Simulation summary

- Co1 H6 Rb3 (space group Fm-3m), under 3 GPa: DFT-PBEsol strong-absorption edge at α = 10 × 10⁴ cm⁻¹ 3.937 eV, reflectance (589 nm) 12.88 %, refractive index at a wavelength of 589 nm 2.119, imaginary part of the refractive index at 589 nm 0.000, refractive index at a wavelength of 193 nm 1.600, imaginary part of the refractive index at 193 nm 0.717
- Sr2NiWO6 (space group I4/m): HSEsol calculated electronic band gap 3.82 eV; vs experimental value: band gap = 3.17 eV (powder, diffuse reflectance)